DD-r2SCANH predicts that anti-Ruddlesden–Popper Ca4As2O (-0.75% biaxial strain in the (100) plane) has a theoretical band-gap energy of 2.2 eV.
BEEF-vdW gives BaCaAg2As2 [P-3m1] (+0.75% uniaxial strain along [11-20]) (remark: doubtful: the gap is so narrow that the bands may be crossed or inverted) a theoretical smallest valence-to-conduction band gap at the same k-point of 0.034 eV.
PBEsol predicts that VFe [P4/mmm] has a V/N of 12 Å3/atom. When VFe (Pm-3m) is measured, the volume is 12.32 Å³/atom (diffraction).
r2SCAN predicts that SnInO3 [#162] (-1.6% biaxial strain in the (0001) plane) has a V/N of 17 Å3/atom.
PET-OMAD-S (machine-learned potential) gives SnSTe [#216] (on the lattice of ReSTe) an isotropic shear modulus μ (Hill approximation) of 23.88 GPa, a Hill-averaged Young's modulus of 67.21 GPa, an elastic modulus C11 of 166.4 GPa, an elastic modulus C12 of 97.40 GPa, an elastic modulus C44 of 18.60 GPa and a ν (Hill average) of 0.407.
PET-MAD-S 1.6 (machine-learned potential) predicts that BaCu2S2 [I4/mmm] has a lowest zone-centre optic mode frequency (negative when imaginary) of 75.37 cm-1.
MACE-MPA-0 (machine-learned potential) gives MnFe2PtPd2 [P4mm] a bulk modulus B of 165 GPa.
r2SCAN+D4 predicts that C6H2B2Cl2O4 [#2] (at 2 GPa) has an electron band mass of 1.56 mₑ.